First-principles data

## Hg2CuTi-type Mn2CoGe, -2.25% equibiaxial strain in (001)
DFT-PBEsol results
mass density: 9.015 g/cm3
mean distance to the closest neighbouring atom: 2.437 Å
distance from cobalt to the closest atom in its first coordination shell: 2.437 Å
longest Co bond length in the first coordination shell: 2.437 Å
lattice strain perpendicular to the (001) planes: 3.314 %

## Ag2Zn5Al (Pbam)
DFT-r2SCAN results
average volume per atom: 15.2 A^3/atom

## Zr5Se4 (I4/m), -2% uniaxial strain along [110]
DFT-r2SCAN results
lattice constant c: 3.679 Å
mass density: 6.452 g/cm3
mean distance to the closest neighbouring atom: 2.775 Å
distance from selenium to the closest atom in its first coordination shell: 2.753 Å
longest Se bond length in the first coordination shell: 2.878 Å
average transverse strain: 0.665 %

## ZrPtSi3 (P2/m)
DFT-PBEsol results
bulk modulus B: 156 GPa

## Cd3Sn2Se3TeS (Cm)
DFT-r2SCAN results
average volume per atom: 30.5 A^3/atom

## MnAg3Se4 (I-42m), alternating spin-up and spin-down (101) planes
DFT-HSE06 results
magnetic moment: 0.00 μ_B/atom

## SiH4 (monosilane) (C2/c), at 2 gigapascals
r2SCAN+D3(BJ) results
orientationally averaged effective hole mass (harmonic average): 1.040 m_e

## AgYIn2I6 (R3)
DFT-HSE06 results
average volume per atom: 43.5 A^3/atom

## ZrNiAs (Cmcm), +1.6% biaxial strain in the (001) plane
PBEsol+DMFT results
largest long-lived d-shell local moment in the paramagnetic state: 0.075 μB
largest instantaneous d-shell magnetic moment: 1.041 μB
quasiparticle mass enhancement 1/Z: 1.121

## MgWMn2B4 (Pmmm), same cell size and shape as MgCrMn2B4
DFT-PBEsol results
bulk modulus B: 273 GPa

## Ag2CdS2 (P21/c)
DFT-PBEsol results
remark: doubtful
cell length b: 7.705 Å
lattice constant c: 6.826 Å
angle between the a and c axes of the conventional cell: 113.0 °

## ordered NiNbSi1.5Ge0.5 (P4mm)
WC results
ΔE_f: -0.26 eV per atom

## Y3Cu2Au (P4/mmm)
PET-OMat-S (machine-learned potential) results
bulk modulus B: 73 GPa

## Rb2CoF4 (I4/mmm)
PBEsol+DMFT results
largest long-lived d-shell local moment in the paramagnetic state: 2.931 μB
largest instantaneous d-shell magnetic moment: 2.942 μB

## Cs3SbF6 (R3)
SevenNet-l3i5 (machine-learned potential) results
remark: without LO-TO splitting
highest optical phonon frequency at Γ: 434 1/cm

## C5H13N3O3 (P-1), -1% biaxial strain in the (001) plane
r2SCAN+D3(BJ) results
longest C bond length in the first coordination shell: 1.315 Å
lattice strain perpendicular to the (001) planes: 0.651 %

## Ni3Cu7 (C2/m), +3% biaxial strain in the (010) plane, other dimensions held
DFT-PBEsol results
density of electronic states g(E) within roughly 0.2 eV on either side of the Fermi level: 0.668 states/eV per atom
strain energy per atom: 21.21 meV per atom
average in-plane stress (tensile positive): 9.951 GPa

## PbHfO3 (lead hafnate) (Ima2), shear strain of +4.5% between the [001] and [010] directions
DFT-HSE06 results
theoretical energy band gap: 3.13 eV
observed: unstrained PbHfO3 (perovskite, Pbam): band gap 3.4 eV (optical measurement)

## NiFe (P42/mmc), input space group Pmmm, No. 47
DFT-r2SCAN results
mass density: 8.498 g/cm3
mean distance to the closest neighbouring atom: 2.495 Å
unit-cell parameter a: 3.529 Å
lattice constant c: 7.189 Å
minimum pair distance r_min around Ni sites: 2.495 Å
observed: NiFe (tetrataenite, P4/mmm): density 8.275 g/cm³ (calculated from cell)

## CsRuO3 (R-3m)
SevenNet-l3i5 (machine-learned potential) results
remark: without LO-TO splitting
highest optical phonon frequency at Γ: 592 1/cm

## BeZn6Te7 (R3)
PET-OMAD-S (machine-learned potential) results
bulk modulus B: 50 GPa

## YRu2GeP (I4mm)
vdW-DF2 results
density of electronic states g(E) within roughly 0.2 eV on either side of the Fermi level: 0.347 states/eV per atom

## Cd5HgS4Se2 (P3m1)
Stillinger-Weber (force field) results
remark: without LO-TO splitting
highest optical phonon frequency at Γ: 374 1/cm

## Ca2LuPt7P3 (I-4m2)
r2SCAN+SOC results
average volume per atom: 17.3 A^3/atom

## Mo3GaC2 (P63/mmc)
OFR2 results
density of electronic states g(E) within roughly 0.4 eV on either side of the Fermi level: 0.698 states/eV per atom

## In2TiF6 (P-3m1), +1.6% strain applied along the [1-100] axis
DFT-r2SCAN results
theoretical lowest direct band-gap energy E_dir: 2.655 eV

## MnAl (P4/mmm), spins parallel
DFT-HSE06 results
density of electronic states g(E) within roughly 0.4 eV on either side of the Fermi level: 0.444 states/eV per atom
spin polarization near the Fermi level: -46.27 %
largest on-site spin moment: 3.432 μB
observed: MnAl (τ, P4/mmm): ordered moment 1.94 μB (for Mn)

## Ag3GeS4 (Pmn21), +2% strain applied along the [001] axis
r2SCAN-L results
density of electronic states g(E) within roughly 0.4 eV on either side of the Fermi level: 0.615 states/eV per atom

## Ca3Ag2AsP3 (Cm)
PET-OMAD-S (machine-learned potential) results
VRH shear modulus G: 29.05 GPa
isotropic Young's modulus in the Voigt–Reuss–Hill (VRH) scheme: 74.93 GPa
Poisson's ratio (Voigt–Reuss–Hill average): 0.290
polycrystalline longitudinal elastic wave velocity v_l: 4.691 km s⁻¹
polycrystalline transverse sound velocity: 2.552 km s⁻¹
θ_D from the mean sound velocity: 308.0 K

## La2OsRhSi4 (Amm2), -2% strain applied along the [100] axis
DFT-r2SCAN results
unit-cell parameter a: 4.051 Å
cell length b: 4.308 Å
lattice constant c: 17.36 Å
mass density: 7.489 g/cm3
mean distance to the closest neighbouring atom: 2.566 Å
distance from osmium to the closest atom in its first coordination shell: 2.350 Å

## TaPtSe4 (P2/m), at 0.5 gigapascals
rev-vdW-DF2 results
density of electronic states g(E) within roughly 0.2 eV on either side of the Fermi level: 0.551 states/eV per atom

## VCu6In (P4/mmm), same cell size and shape as VPd6In
DFT-PBEsol results
density of electronic states g(E) within roughly 0.2 eV on either side of the Fermi level: 0.643 states/eV per atom
spin polarization near the Fermi level: 21.42 %
largest on-site spin moment: 1.896 μB